DFT results

When TiSiC2 [R3m] (R3m chemical order, 38% hetero-pairs) is calculated with HSE06, the calculated band gap is 1.8 eV. When Sn2InTe4 [P2/m] is calculated with HSE06, the bulk modulus B is 34 GPa. When NbVRu3Si2 [R3m] is calculated with PET-OMAD-S (machine-learned potential), the E_form is -0.6 eV atom⁻¹. We ran PBEsol on Tl2PbBr4 [C2/m] (-1.2% uniaxial strain along [100]) and found that its electron effective mass m* is 0.26 m_0. We ran PBEsol on ordered Cs0.75Rb0.25F [Im-3m] and found that its E_form is -2.6 eV atom⁻¹. When In2Ga2Bi2AsSb [C2] is calculated with PET-OMat-S (machine-learned potential), the cell volume per atom is 33 A^3/atom. We ran rev-vdW-DF2 on Ti2W2SSe7 [P3m1] and found that its E_form is -0.8 eV atom⁻¹. When Ni3In2Bi [P6/mmm] ((0001) in-plane biaxial strain of +1.5%) is calculated with r²SCAN, the length of lattice vector a is 5.387 Å, the cell parameter along the c axis is 4.304 Å, the density is 9.438 g cm⁻³, the mean nearest-neighbor separation is 2.661 Å, the minimum first-shell distance around Bi is 2.693 Å and the maximum first-shell Bi–neighbour separation r_max is 2.693 Å. In experiments on W (Im-3m), the volume is 15.85 Å³/atom (298 K, diffraction). When W [Fd-3m] is calculated with LDA, the cell volume per atom is 16 A^3/atom. We ran TM on Fe6PtPdNi2 [P4mm] (remark: doubtful: it includes the strain energy of another functional's geometry) and found that its E_form is 0.0 eV atom⁻¹. When CoCuAl2 [I4/mmm] (+1% uniaxial strain along [110]) is calculated with PBEsol, the cell volume per atom is 12 A^3/atom. We ran r²SCAN on Cr3Re4 [I4/mmm] (shear strain of +2.25% between the [100] and [001] directions) and found that its mean nearest-neighbor separation is 2.515 Å, its minimum first-shell distance around Re is 2.539 Å and its maximum first-shell Re–neighbour separation r_max is 3.188 Å.